Calculated properties

formula & space group & system & lab value & functional & remark & result \\
\hline
AgHZnP2O7 & P-1 & - & - & PBE+D3 & doubtful & orientationally averaged effective hole mass (harmonic average) 6.769 m_0 \\
sodium zinc fluoride & Pnma & ε$_{biax}$ = +3% in the (001) plane & unstrained NaZnF3 (Pnma): volume = 11.72 Å³/atom (293 K, diffraction) & r²SCAN & - & atomic volume 11.9 A^3/atom \\
tungsten trisulfide & Pm-3m & - & - & r²SCAN & doubtful: it includes the strain energy of another functional's geometry & ΔE$_{f}$ -0.04 eV/atom \\
TaVO$_{5}$ & P2/m & - & - & r²SCAN & - & density 6.476 g/cc; average nearest-neighbor distance 1.845 Å; a 6.160 Å; b 3.615 Å; lattice parameter c 7.211 Å; conventional unit-cell parameter β 95.00 degrees \\
IGZO & R3m & ε$_{biax}$ = +2% in the (0001) plane & - & GGA-PBEsol & - & out-of-plane strain normal to (0001) -1.968 % \\
CoV$_{2}$ & Fm-3m & - & - & TPSS & - & calculated energy band gap 0.00 eV \\
V2SSe2 & P-3m1 & - & - & rSCAN & - & net magnetization 0.80 μB/atom \\
TiGeO$_{4}$ & P-42$_{1}$m & - & - & HSE & - & calculated E$_{g}$ (direct) 3.180 eV \\
TaW$_{3}$Si$_{8}$ & C2/m & +3% uniaxial strain parallel to [100] & - & PET-MAD-S 1.6 (machine-learned potential) & - & elastic strain energy 15.09 meV atom⁻¹; applied uniaxial stress (σ > 0 for tension) 11.89 GPa \\
SrSnO$_{2}$ & P4mm & - & - & rVV10 & doubtful: the cell is unstable against strain in DFT & stiffness matrix element C11 71.04 GPa; stiffness matrix element C12 98.42 GPa; stiffness matrix element C13 36.59 GPa; stiffness matrix element C33 28.81 GPa; stiffness matrix element C44 21.12 GPa \\
Mn$_{3}$Ir & P6$_{3}$/mmc & - & - & r2SCAN+rVV10 & - & atomic volume 11.3 A^3/atom \\
B2 LiHg & - & at the lattice parameters of LiIn & - & GGA-PBE & without LO-TO splitting & maximum zone-center phonon frequency (no LO-TO splitting) 211 cm^-1 \\